First-principles data

| compound | symmetry | case | expt. | functional | remark | average volume per atom [Å³/atom] |
|---|---|---|---|---|---|---|
| fluorite-type PtSn2 | Fm-3m | - | volume 22.25 Å³/atom (diffraction) | PBEsol | - | 22.3 |
| AgCuSn | I4mm | - | - | PBEsol | - | 17.2 |
| ZnPtF6 | R-3 | - | volume 12.37 Å³/atom (diffraction) | PET-OMat-S (machine-learned potential) | - | 13.2 |
| HfZrNbN3 | P-3m1 | - | - | PET-OMat-S (machine-learned potential) | - | 11.6 |
| Na4CdTl3 | P-4m2 | (100) plane strained biaxially by -3% | - | revPBE | - | 27.3 |
| Pb4C3Ge | Amm2 | +2% [001] uniaxial strain | - | PBEsol | - | 21.7 |
| CdZr2NiIn | Cmmm | - | - | PET-OMat-S (machine-learned potential) | - | 20.0 |
| CdCo2As2O8 | Fddd | - | - | PBE+U | - | 13.4 |
| WMoN2Br2 | P-6m2 | - | - | rev-vdW-DF2 | - | 14.9 |
| Mn3Pt | Pm-3m | - | - | PET-OMat-S (machine-learned potential) | not the ground state | 13.1 |
| MoSSe | P-3m1 | - | - | PET-OMAD-S+D3(BJ) (machine-learned potential) | - | 17.4 |
| In2GaP3 | Imm2 | +1.5% [100] uniaxial strain | - | MACE-MPA-0 (machine-learned potential) | - | 24.9 |
| palladium | Cmcm | - | Pd (Fm-3m): volume 14.71 Å³/atom (diffraction) | AM05 | - | 15.2 |
| ScGaO3 | R32 | - | - | MACE-MPA-0 (machine-learned potential) | - | 11.0 |
| BiAlO3 | R3m | - | - | PET-OMat-S (machine-learned potential) | - | 11.5 |
| InGaAlN3 | P3m1 | - | - | LDA | - | 12.2 |
| WCo7 | Pmm2 | - | - | PBE | - | 11.4 |
| Y4Pd4AlBi | P4/m | +1.5% [100] uniaxial strain | - | PBE | - | 22.5 |
| ordered Mg0.75Zn0.25O | Imm2 | +2% [100] uniaxial strain | - | rigid-ion Morse (force field) | - | 11.2 |
| ordered Ba0.5Ca0.5TiO3 | Pmm2 | - | - | MACE-MPA-0+D3(BJ) (machine-learned potential) | doubtful: it relaxed to a cell whose proportions differ from the given one's by over 8% | 12.4 |
| CdHg2Te3 | P3m1 | - | - | WC | - | 35.3 |
| ordered Hg0.5Zn0.5Se0.5Te0.5 | R3m | - | - | LDA | - | 27.6 |
| ordered Ba3Si0.5Ge0.5O5 | I-42m | - | - | rigid-ion Morse (force field) | - | 17.3 |
| cubic boron nitride | - | - | volume 5.91 Å³/atom (diffraction) | non-SCC DFTB (tight binding) | - | 6.3 |